DFT results

| crystal | space group | case | observed | method | remark | result |
|---|---|---|---|---|---|---|
| WMo | Cmme | - | - | DFT (LDA) | - | density of states within about 0.2 eV of the Fermi level 0.529 states/eV per atom; mean Fermi velocity 7.537 10⁵ m/s |
| TiZrHfN<sub>3</sub> | Imm2 | (010) facet, thickness t = 6.7 Å | - | DFT-PBE | - | work function 2.5 eV |
| ordered In<sub>0.5</sub>Al<sub>0.5</sub>P<sub>0.5</sub>As<sub>0.5</sub> | P3m1 | - | - | HSE06@PBE | - | computed band gap 1.6 eV |
| ordered Mg<sub>0.5</sub>Cd<sub>0.5</sub>Te | P3m1 | - | - | optB88-vdW | - | computed widest gap near the Fermi level 1.263 eV; computed gap between filled and empty levels 1.263 eV |
| D023 TlPd<sub>3</sub> | - | neutral interstitial H (H<sub>i</sub>), palladium-rich, 32 atoms/cell | - | r²SCAN+D3(BJ)-ATM | doubtful: it includes the strain energy of another functional's geometry | defect formation energy -0.4 eV |
| Mg3Br5Cl | - | sheet | - | DFT-HSE06 | - | electron affinity 2.0 eV |
| ordered In<sub>0.25</sub>Ga<sub>0.75</sub>As<sub>0.75</sub>Sb<sub>0.25</sub> | Cm | (010) facet, thickness t = 10.4 Å | - | HSE06+D3(BJ) | - | ionization potential 5.2 eV |
| ordered Ba<sub>0.5</sub>Ca<sub>0.5</sub>Sb<sub>2</sub> | Pm | Sb-site Bi (Bi<sub>Sb</sub>) (site 4 of 4), on 1 of 16 sublattice sites | - | MACE-MPA-0 (machine-learned potential) | - | substitution energy 0.1 eV |
| příbramite (copper antimony diselenide) | - | (010) facet, thickness t = 6.1 Å | - | DFT-PBE | - | mean distance to the nearest neighbour 2.435 Å; distance between the film's outermost nuclei 4.223 Å; shortest distance between two atoms 2.348 Å |
| ScGe2SbTe5 | P3m1 | neutral Te vacancy (next to 6 Ge), 36-atom cell, from the pure elements | - | rev-vdW-DF2 | - | defect formation energy 2.4 eV |
| R-phase BFO | - | Fe-site Mn (Mn<sub>Fe</sub>), on 1 of 6 sublattice sites | - | DFT-PBE | - | net spin moment of the cell 1 μB; largest spin moment on one atom 3.706 μB |
| Ge<sub>2</sub>Si | P3m1 | neutral Si vacancy (V<sub>Si</sub>) (site 4 of 4), 36-atom simulation cell | - | DFT-r2SCAN | - | computed gap between filled and empty levels 0.000 eV |
| PtPdRb<sub>4</sub>C<sub>4</sub> | C2/m | (010) facet, thickness t = 8.0 Å | - | DFT-r2SCAN | - | computed band gap 0.9 eV |
| Pt<sub>2</sub>HfSe<sub>6</sub> | P-3m1 | - | - | PBE+D3(BJ) | - | lattice constant a 3.736 Å; lattice constant c 16.03 Å |
| open-framework silicon (Si24) | Cmcm | (001) facet, H-terminated 12.7 Å slab | - | DFT-PBEsol | - | ionization potential 4.4 eV |
| Al<sub>2</sub>VTi<sub>3</sub>C<sub>2</sub> | P3m1 | Ti-site Ta (Ta<sub>Ti</sub>) (site 3 of 3), on 1 of 12 sublattice sites | - | DFT (LDA) | doubtful: it includes the strain energy of another functional's geometry | substitution energy 0.3 eV |
| SnSi5C4Ge2 | R3 | Sb substituting for Ge (next to 3 Si and 1 Sn), 1 in 4 | - | LAK | doubtful: it includes the strain energy of another functional's geometry | substitution energy 2.0 eV |
| thortveitite-type cadmium pyroarsenate | - | (110) facet, thickness t = 16.4 Å | - | PBE+D3 | - | computed smallest direct gap 2.093 eV |
| Au<sub>5</sub>Eu | P6/mmm | - | net moment = 1.17 μB/atom (at 2 K, by magnetisation measurements, on a single crystal) | DFT-PBE | - | net moment 1.2 μB per atom |
| In<sub>2</sub>Mg | - | (010) slab, film thickness ca. 9 Å, Miller indices {001} referred to the underlying tetragonal lattice | - | DFT-r2SCAN | - | density of states within about 0.2 eV of the Fermi level 0.479 states/eV per atom |
| aluminum antimonide | - | (110) facet, thickness t = 11.0 Å | ionisation energy = 5.22 eV (single crystal, (110) face, 2e+17 carriers per cm³, 300 K, p-type, photoemission threshold) | HSE06@PBE | - | ionization potential 5.2 eV |
| Hf<sub>3</sub>S<sub>5</sub>Se | Cm | 2D form, layer count 1 | - | GLLB-SC | doubtful | mean electron mass 0.44 electron masses |
| SnZrSiGeO<sub>8</sub> | Pmmm | - | - | DFT-r2SCAN | - | energy of formation -2.4 eV per atom |
| bcc iron | Im-3m | (001) facet, thickness t = 9.8 Å | - | DFT-PBEsol | doubtful | distance between the film's outermost nuclei 8.397 Å |